First-principles data

| crystal | space group | case | experiment | theory | remark | result |
|---|---|---|---|---|---|---|
| HfCo₂ | Fd3̄m, No. 227 | neutral H in an interstitial position (Hᵢ), supercell of 24 atoms | - | r²SCAN | doubtful | net magnetic moment of the simulation cell (spin only) 16.25 μB |
| MgO | Fm-3m | - | volume = 9.34 Å³/atom (diffraction) | PBE+D3(BJ) | - | volume per atom 9.3 Å^3/atom |
| CuAl₃(010) | C2/m, No. 12 | 8.4 Å thick film | - | PET-OMAD-S (machine-learned potential) | - | surface energy 1.13 J/m^2 |
| aluminium oxychloride | Pmmn, No. 59 | ultrathin sheet, number of layers: 1 | - | rev-vdW-DF2 | - | theoretical min. direct gap 6.060 eV |
| Ga₂TeSe | Cm, No. 8 | ultrathin sheet, number of layers: 1 | GaTe0.5Se0.5 (alloy, monoclinic, C2/m): band gap = 1.8 eV (nanostructure, photoluminescence) | HSE06@PBE | - | theoretical electronic band gap 2.12 eV |
| InGaSeTe | R3m, No. 160 | - | - | DFT-LDA | - | bulk modulus B0 29 GPa |
| ferroelectric LiTaO3 | R3c | - | static permittivity = 43 (trigonal, single crystal) | GGA-PBEsol | - | static relative permittivity 40.5 |
| La₄N₂Se₃(100) | Pnnm, No. 58 | 7.2 Å thick film | - | GGA-PBE | - | CBM depth below vacuum 3.64 eV |
| YSc₂N₃ | P2/m, No. 10 | neutral N vacancy (V_N) (site 3 of 4), supercell of 24 atoms | - | DFT-LDA | - | theoretical largest eigenvalue gap in the neighborhood of the Fermi level 0.324 eV; theoretical occupied-unoccupied gap 0.000 eV |
| HfTaTi₂O₈ | Cmm2, No. 35 | - | - | GGA-PBE | - | largest single-site spin moment (m_max) 0.473 μB |
| WNi(110) | P4/mmm, No. 123 | 7.5 Å thick film | - | GGA-PBE | - | mean density of states in a window of roughly ±0.2 eV centred on EF 0.920 states/eV per atom |
| dhcp lanthanum(0001) | P6₃/mmc, No. 194 | 9.1 Å thick film | - | AM05 | - | surface energy 0.89 J/m^2 |
| WMo3 | P4/mmm | (110) surface, 6.7 Å film | - | GGA-PBEsol | - | work function φ 4.81 eV |
| arsenic(III) iodide | R3̄, No. 148 | - | volume = 40.19 Å³/atom (diffraction) | r²SCAN+rVV10 | - | volume per atom 37.9 Å^3/atom |
| ZrVN₂ | R3̄m, No. 166 | - | - | r²SCAN | - | mean density of states in a window of roughly ±0.2 eV centred on EF 0.489 states/eV per atom; Fermi velocity averaged over the Fermi surface 4.255 10⁵ m/s |
| niobium mononitride(110) | I4₁md, No. 109 | 7.2 Å thick film | - | HSE06@PBE | - | CBM depth below vacuum 2.35 eV |
| tetragonal WSi2 | I4/mmm | (001) surface, 11.7 Å film | WSi2 (I4/mmm): work function = 4.62 eV | optB88-vdW | - | work function φ 4.70 eV |
| AlBN₂(112̄0) | P3m1, No. 156 | 10.0 Å thick film | - | WC | - | CBM depth below vacuum 2.34 eV |
| ZrTi₃O₈ | Pm, No. 6 | neutral O vacancy (V_O) (site 8 of 8), 24-atom simulation cell, with respect to the elemental phases | - | GGA-PBEsol | - | formation enthalpy 5.77 eV |
| SnBiSbTe₄ | R3m, No. 160 | - | - | DFT-LDA | doubtful: the gap is so narrow that the bands may be crossed or inverted | theoretical electronic band gap 0.05 eV |
| K₂PdAs₂(100) | Cmcm, No. 63 | 9.9 Å thick film | - | HSE | doubtful: the run may have ended in a false, metastable or unconverged electronic or spin state | work function φ 3.01 eV |
| Ti3V2Ge3 | P63/mcm | W substituting for V, 1 in 8 | - | LAK | doubtful: it includes the strain energy of another functional's geometry | substitutional energy 0.89 eV |
| GST-225 | Cm, No. 8 | neutral Sb antisite on the Ge site (Sb_Ge) (site 2 of 2), 36-atom simulation cell, with respect to the elemental phases | - | SevenNet-0 (machine-learned potential) | - | formation enthalpy 0.02 eV |
| CoSe | P63/mmc | (11-20) surface, 7.1 Å film | - | GGA-PBE | - | mean density of states in a window of roughly ±0.4 eV centred on EF 0.777 states/eV per atom |